In the lab, PbWO4 (I41/a) shows a formation enthalpy of -1121 kJ/mol (tetragonal). scheelite-type lead tungstate was studied in HSE06+D3 (remark: D3 may have made this false), where its formation energy from the elements equals -1.9 eV per atom.

iron monoaluminide [Pm-3m, #221] was studied in PBE+D3, where its elastic stiffness constant C33 equals 277 GPa, its elastic stiffness constant C44 equals 154 GPa and its elastic stiffness constant C66 equals 154 GPa.

Within rev-vdW-DF2, niobium triselenide [P21/m, #11] is found to have a total magnetic moment per atom of 0.0 μ_B/atom.

In experiments on SrCO3 (Pnma), the volume is 12.95 Å³/atom (diffraction). strontianite (strontium carbonate) [Pnma, #62] was studied in DFT (LDA), where its volume per atom equals 12 Å³ per atom.

filled skutterudite Ru4PrP12 was studied in revTPSS (remark: 4f moments left out), where its total magnetic moment per atom equals 0.0 μ_B/atom.

Experiment gives RuSb2 (Pnnm) a = 5.951, b = 6.674, c = 3.179 Å (X-ray diffraction, on the paper's own axes). marcasite-type ruthenium diantimonide was studied in BLYP, where its cell length a equals 6.105 Å, its b equals 6.878 Å and its unit-cell parameter c equals 3.334 Å.

Measurements on AlCe3 (P63/mmc) find a = 7.05, c = 5.462 Å (α, A3). Within rev-vdW-DF2, α-AlCe3 is found to have a cell length a of 6.686 Å and a unit-cell parameter c of 5.188 Å.

In experiments on LuMnO3 (P63cm), the band gap is 1.1 eV (single crystal, onset of optical conductivity). Within DFT (r2SCAN), h-lutetium manganite [P63cm, #185] is found to have a theoretical band-gap energy of 1.0 eV.